The (100) surface of Si5C3Ge2 (space group C2, #5) (film 7.6 angstroms in thickness) was studied in GGA-PBEsol, where its mean NN distance equals 1.970 Å, its vertical distance between the film's topmost and bottommost nuclei equals 6.654 Å and its smallest interatomic separation equals 1.788 Å.

Within rSCAN, the (100) surface of InAl2PAs2 (space group Imm2, #44) (film 8.2 angstroms in thickness) is found to have a VBM depth below vacuum of 5.63 eV.

BaFe2P2O8 (space group P-1, #2) was studied in r²SCAN, where its net magnetic moment μ equals 0.62 Bohr magnetons per atom.

Within MACE-MPA-0 (machine-learned potential), neutral V(Nb) in NbWSe4 (space group Pmmn, #59) (24 atoms per supercell, pure elements as reference) (remark: doubtful: it includes the strain energy of another functional's geometry) is found to have an energy of formation of 3.78 eV.

Within PET-OMat-S (machine-learned potential), FeRu (space group P4/mmm, #123) is found to have a volume of 12.2 Å³/atom.

Within GGA-PBE, the (001) surface of Au (space group Fm-3m) (10.3 Å film) (remark: doubtful: it includes the strain energy of another functional's geometry) is found to have a surface energy per unit area of 0.86 J m⁻². Measurements on Au (Fm-3m) find a mean surface energy of 1.4 J/m² (solid-vapor).

GeSi3C3Sn (space group Cm) was studied in r²SCAN, where its lattice parameter a equals 12.72 Å, its unit-cell parameter b equals 3.356 Å and its lattice constant c equals 5.923 Å.

An ultrathin sheet of Sn3GeO4 (space group I4mm, #107) (1L) was studied in rev-vdW-DF2 (remark: doubtful), where its hole effective mass (harmonic mean over directions) equals 6.329 m₀.

Neutral V(O) in ilmenite-type magnesium metagermanate (40 atoms per supercell, pure elements as reference) was studied in PW91 (remark: doubtful: it includes the strain energy of another functional's geometry), where its energy of formation equals 4.79 eV.

Neutral F(i) in Li2AgCl3 (space group Immm, #71) (supercell size: 30 atoms) was studied in GGA-PBE (remark: doubtful), where its total magnetic moment per cell equals 1 μ_B and its largest local spin magnetic moment μ_spin equals 0.130 μ_B.

VSn2S6 (space group C2/m, #12) was studied in PBE+D3(BJ), where its lattice parameter a equals 18.89 Å, its unit-cell parameter b equals 3.526 Å, its lattice constant c equals 5.545 Å, its mass per unit volume equals 4.323 g cm⁻³, its mean NN distance equals 2.467 Å and its lattice parameter β (conventional cell) equals 90.04 deg.

Within rVV10, an ultrathin sheet of carbon (space group R-3m, #166) (N = 3 layers) (remark: doubtful) is found to have a work function of 4.34 eV. In the lab, C (graphene, P63/mmc) shows a work function of 4.34 eV (monolayer, film).